{"compound": "Heusler Ru2TiSn", "method": "r²SCAN, at 300 K with vibrations", "V(300 K) from r2SCAN with phonon contributions [Å3/atom]": 15.39}
{"compound": "YAB (YAl3(BO3)4)", "space_group": "R32, rhombohedral", "measured": "volume = 9.02 Å³/atom (diffraction)", "method": "r²SCAN, at 300 K with vibrations", "V(300 K) from r2SCAN with phonon contributions [Å3/atom]": 9.08}